DFT results

## OsCl4 in Cmmm
PET-OMat-S+D3(BJ) (machine-learned potential) results
atomic volume: 23.4 Å³ per atom

## TlInMnSnI6 in R3
r²SCAN results
atomic volume: 41.0 Å³ per atom

## C2H8N4O3 in P21/c, under 1.5 GPa
rVV10 results
atomic volume: 8.0 Å³ per atom
observed: C2H8N4O3 (P21/c) at ambient pressure: volume 8.65 Å³/atom (293 K, diffraction)

## In6WO12 in R-3, +0.75% isotropic strain within the (11-20) plane
PET-MAD-S 1.6 (machine-learned potential) results
atomic volume: 12.4 Å³ per atom
observed: unstrained In6WO12 (R-3): volume 12.19 Å³/atom (diffraction)